Simulation summary

Crystal; Space group; Case; observed; Theory; Remark; Result
ordered In₀.₈Ga₀.₂As₀.₂Sb₀.₈; R3m; at 4.5 GPa; -; r2SCAN; -; min. optical phonon freq. at Γ (imag. as negative) 24.30 cm^-1
ordered Hf₀.₂₅Zr₀.₅Ti₀.₂₅N; Pmm2; -; -; r2SCAN; -; near-Fermi-level density of states (DOS, window half-width ≈ 0.2 eV) 0.286 states/eV per atom
RaBaSe₂; R3̄m; -; -; DD-r²SCANH; -; calculated minimum direct energy gap 3.809 eV
LiHfRhSi; F-43m; -; -; LDA; -; atomic volume 14 Å^3/atom
Ba₂YO₄; I4/mmm; on the lattice of Ba2InO4; -; r2SCAN; -; "average nearest-neighbour interatomic distance 2.249 Å; avg. NN distance at the Y site (6 neighbors) 2.155 Å"
ordered Mg₀.₅Cd₀.₅O; R3m; -; -; r2SCAN; -; enthalpy of formation -2.0 eV per atom
ZrSiC₂; P3m1; -; -; SCAN+rVV10; -; enthalpy of formation -0.1 eV per atom
In₂GaP₃; P3m1; -; -; PBEsol; -; atomic volume 24 Å^3/atom
Rh₅Sb₃; Cmmm; -; -; N12; -; enthalpy of formation -0.4 eV per atom
Ag₂PbI₄; C2/m; -; -; PBEsol; -; "arithmetic mean of the Voigt and Reuss shear moduli 4.13 GPa; E_VRH 11.29 GPa; Poisson's ratio (Voigt–Reuss–Hill average) 0.367; longitudinal wave speed c_L in a polycrystal 1.809 km s⁻¹; transverse acoustic velocity v_T in polycrystalline form 0.830 km s⁻¹"
SnMoS₂Se₂; P6̄m2; -; -; LDA; -; min. optical phonon freq. at Γ (imag. as negative) 25.79 cm^-1
Rb₃AuC₄N₄; R3c; -; -; optB86b-vdW; -; calculated minimum direct energy gap 4.282 eV
CaLiScIn; F4̄3m; on the lattice of CaMgScIn; -; PET-OMAD-S (machine-learned potential); -; min. optical phonon freq. at Γ (imag. as negative) 118.5 cm^-1
CoAgTe₄; P2/m; -; -; r2SCAN; -; enthalpy of formation -0.1 eV per atom
MnRh₂Si; Fm3̄m; -; -; SevenNet-0 (machine-learned potential); -; enthalpy of formation -0.6 eV per atom
TiNbGaAl; Pmmm; -2% biaxial strain in the (100) plane; -; PBEsol; without LO-TO splitting; ω_max(Γ) 339 cm^-1
AlSb; P63/mmc; +2% biaxial strain in the (0001) plane, other dimensions held; -; HSEsol; -; "near-Fermi-level density of states (DOS, window half-width ≈ 0.2 eV) 0.283 states/eV per atom; mean carrier speed at the Fermi energy 8.738 10⁵ m/s; mean in-plane stress (negative in compression) 3.004 GPa"
Sc₂TiSnO₇; Cm; -; -; MACE-MPA-0 (machine-learned potential); -; enthalpy of formation -3.0 eV per atom
Pt2IrGe; Fmmm; -; -; SG4; -; near-Fermi-level density of states (DOS, window half-width ≈ 0.2 eV) 0.670 states/eV per atom
TiAu₄; I4/m; -0.75% uniaxial strain along [100]; -; r2SCAN; -; min. optical phonon freq. at Γ (imag. as negative) 66.20 cm^-1
TaWMoC₃; R3; -; -; PET-OMAD-S (machine-learned potential); -; bulk modulus B 322 GPa
Mg₂Y; Fd3̄m; -; -; r2SCAN; doubtful; near-Fermi-level density of states (DOS, window half-width ≈ 0.2 eV) 0.898 states/eV per atom
CO₂; R3̄c; at 3 GPa; CO2 (Pa-3) at ambient pressure: volume 14.82 Å³/atom (150 K, diffraction); r²SCAN+D3(BJ); -; atomic volume 12 Å^3/atom
BePb4S5; R-3m; -; -; MS1; doubtful: it includes the strain energy of another functional's geometry; enthalpy of formation -0.4 eV per atom
Ti₄NbCo₅; P4/mmm; -; -; PBEsol; -; atomic volume 13 Å^3/atom
ZrAl₂Ga; I4/mmm; -; -; PET-OMAD-S (machine-learned potential); -; "elastic stiffness c44 75.95 GPa; Poisson's ratio (Voigt–Reuss–Hill average) 0.200; longitudinal wave speed c_L in a polycrystal 6.202 km s⁻¹; transverse acoustic velocity v_T in polycrystalline form 3.796 km s⁻¹; Debye temperature Θ_D from the average sound velocity 483.3 K"
CsNaAuBi; Ama2; -; -; r2SCAN; without LO-TO splitting; ω_max(Γ) 152 cm^-1
Zr₃AlC; Pm3̄m; -; -; HISS; -; "near-Fermi-level density of states (DOS, window half-width ≈ 0.2 eV) 0.343 states/eV per atom; arithmetic mean of the Voigt and Reuss shear moduli 97.97 GPa; E_VRH 242.3 GPa; elastic stiffness c11 317.0 GPa; elastic stiffness c12 71.57 GPa; elastic stiffness c44 84.23 GPa"
TiFe; Cmmm; on the lattice of MnFe; -; r2SCAN; doubtful: it relaxed to a cell whose proportions differ from the given one's by over 8%; "near-Fermi-level density of states (DOS, window half-width ≈ 0.2 eV) 0.836 states/eV per atom; spin polarization near the Fermi level -33.96 %; maximum local spin moment 2.157 μ_B"
IrNi₂InB; P4/mmm; -; -; r2SCAN; -; enthalpy of formation -0.2 eV per atom
Sn₂Pb₃S₂Te₃; Cm; -; -; BEEF-vdW; -; atomic volume 33 Å^3/atom
Mg₅ZnO₆; P6̄m2; -; -; mBJ; -; "threshold energy for strong absorption (10 per micrometer) 6.537 eV; power reflection coefficient at 589 nm 4.937 %; index of refraction at 589 nm 1.571; optical extinction coefficient at a wavelength of 589 nm 0.000; index of refraction at 193 nm 1.733; optical extinction coefficient at a wavelength of 193 nm 0.148"